Simulation summary

Q: What does PBEsol give for tetragonal LaFeGa5 in No. 123 (remark: not the ground state; doubtful; without LO-TO splitting)?
A: The top zone-centre optical mode is 244 cm-1.

As measured, unstrained Mn3Si (D0_3, Fm-3m) has an ordered moment of 0.19 μB (for Mn, 4.2 K, B/D sites).
Task: estimate the PBEsol result for D03 trimanganese silicide (uniaxial strain ε = -2.4% along [001]) (remark: doubtful).
Answer: N(E) within ~0.2 eV of EF 1.030 states/eV per atom, average vF 1.745 10⁵ m/s, spin polarization near the Fermi level 69.10 %, maximum spin magnetic moment on a single atom 2.160 Bohr magnetons, E(ε) − E(0) 3.985 meV per atom and stress along the uniaxial loading direction (positive for tension) -4.761 GPa

Q: What does vdW-DF give for hexagonal Ti2PtPdIn2 in No. 187?
A: The N(E) within ~0.2 eV of EF is 0.838 states/eV per atom.

Q: What does HSE06 give for orthorhombic strontium scandate in No. 40 (remark: doubtful: it includes the strain energy of another functional's geometry)?
A: The E_form is -3.3 eV per atom.

Q: What does PET-OMat-S (machine-learned potential) give for cubic AgGa7 in No. 225?
A: The G_VRH is 5.79 GPa, the Hill-averaged Young's modulus is 16.78 GPa, the c11 is 59.27 GPa, the c12 is 53.16 GPa, the c44 is 8.86 GPa and the ν_VRH is 0.449.

Task: estimate the PBEsol result for monoclinic ZrSnTaSe4Te2 in No. 8.
Answer: vt (polycrystal) 1.499 km s⁻¹ and Debye characteristic temperature from elastic data 166.1 K

Q: What does PBEsol give for Ta3W5 in Cmmm?
A: The ρ(300 K) is 4 μΩ cm.

Q: What does LDA give for orthorhombic IrAsTe in No. 31 (-1% (100) biaxial strain)?
A: The volume per atom is 20 A^3/atom.

Task: estimate the PBEsol result for tetragonal Lu10CuAu in No. 139 (uniaxial strain ε = -1.2% along [001]).
Answer: volume per atom 25 A^3/atom

Task: estimate the MACE-MPA-0+D3(BJ) (machine-learned potential) result for triclinic lithium magnesium borate in No. 2.
Answer: lowest zone-center optical phonon frequency (negative if imaginary) 168.5 cm-1

Q: What does AM05 give for NaBiZr2O6 in Imm2 (remark: doubtful)?
A: The CBM effective mass is 0.80 m_e.

Task: estimate the PBEsol result for trigonal ordered Mg0.25Hg0.75S in No. 156 (+6.75% shear, axes [1-100] and [0001]).
Answer: lowest zone-center optical phonon frequency (negative if imaginary) 22.02 cm-1

Q: What does r²SCAN give for tetragonal ordered Ta0.5Nb0.5Mo3 in No. 123 (+1% (100) biaxial strain)?
A: The calculated band-gap energy is 0.0 eV.

Q: What does WC give for cubic LiZrPdGa in No. 216?
A: The volume per atom is 16 A^3/atom.

Task: estimate the PBEsol result for tetragonal AgPt in No. 129.
Answer: basal-plane resistivity scaling figure of merit (ρ0λ) 6.499 10⁻¹⁶ Ω m² and c-axis resistivity–mean free path product 17.13 10⁻¹⁶ Ω m²

Task: estimate the DSH result for rhombohedral Mg2CdHg4S7 in No. 160 (+1.5% equibiaxial strain in (0001), other strain components zero).
Answer: calculated band-gap energy 1.4 eV

Task: estimate the r²SCAN result for ZrGa2Al in I-4m2.
Answer: basal-plane resistivity scaling figure of merit (ρ0λ) 15.08 10⁻¹⁶ Ω m² and c-axis resistivity–mean free path product 17.31 10⁻¹⁶ Ω m²

Task: estimate the r²SCAN result for tetragonal BaScGeF in No. 129 (+1% (110) biaxial strain).
Answer: E(ε) − E(0) 1.301 meV per atom and avg. in-plane stress (+ = tension) 0.809 GPa

Task: estimate the r²SCAN result for cubic TiMo3CN3 in No. 221.
Answer: N(E) within ~0.2 eV of EF 0.567 states/eV per atom

Task: estimate the HSE06 result for trigonal palladium ditelluride in No. 164 (uniaxial strain ε = +2% along [11-20]) (remark: without LO-TO splitting).
Answer: top zone-centre optical mode 187 cm-1

Q: What does PET-OMAD-S (machine-learned potential) give for orthorhombic As2Al2N3P in No. 25?
A: The volume per atom is 14 A^3/atom.

Task: estimate the PET-OMAD-S (machine-learned potential) result for PbSe2 in I4/mcm (-0.75% uniaxial strain along [100]).
Answer: volume per atom 26 A^3/atom

Q: What does HSE06 give for tetragonal Ag4CuGaAs in No. 123 (remark: doubtful: it relaxed to a cell whose proportions differ from the given one's by over 8%)?
A: The E_form is 0.1 eV per atom.

Q: What does LDA give for tetragonal NbTiGe in No. 139?
A: The N(E) within ~0.2 eV of EF is 0.668 states/eV per atom.

Q: What does MS-B86bl give for PbCrF6 in R-3?
A: The calculated band-gap energy is 0.0 eV.

Task: estimate the r²SCAN result for Cu3AuAg8 in C2/m.
Answer: average distance from Au to its 12 nearest neighbors 2.848 angstrom and average distance from Cu to its 12 nearest neighbors 2.811 angstrom

Q: What does PBEsol give for SrMgO2 in P3121?
A: The E_form is -2.7 eV per atom.

Q: What does vdW-DF3-opt2 give for SnGeSi in P-3m1 (+3.6% shear strain between [11-20] and [1-100])?
A: The N(E) within ~0.2 eV of EF is 0.049 states/eV per atom.

Measurements on CaMoO4 (I41/a) find a volume of 12.99 Å³/atom (298 K, diffraction).
Task: estimate the r2SCAN+D3(BJ)-ATM result for scheelite-type calcium molybdate in No. 88.
Answer: volume per atom 13 A^3/atom

Task: estimate the rMS-RPBEl result for SiGe5P6 in Cm (remark: doubtful: it includes the strain energy of another functional's geometry).
Answer: E_form 0.0 eV per atom

Task: estimate the LDA result for orthorhombic ordered Cd0.5Hg0.5S0.75Se0.25 in No. 38 (remark: doubtful: it includes the strain energy of another functional's geometry).
Answer: E_form -0.4 eV per atom

Task: estimate the r²SCAN result for orthorhombic ordered Cd0.25Zn0.75S0.75Se0.25 in No. 25.
Answer: calculated min. direct gap 1.968 eV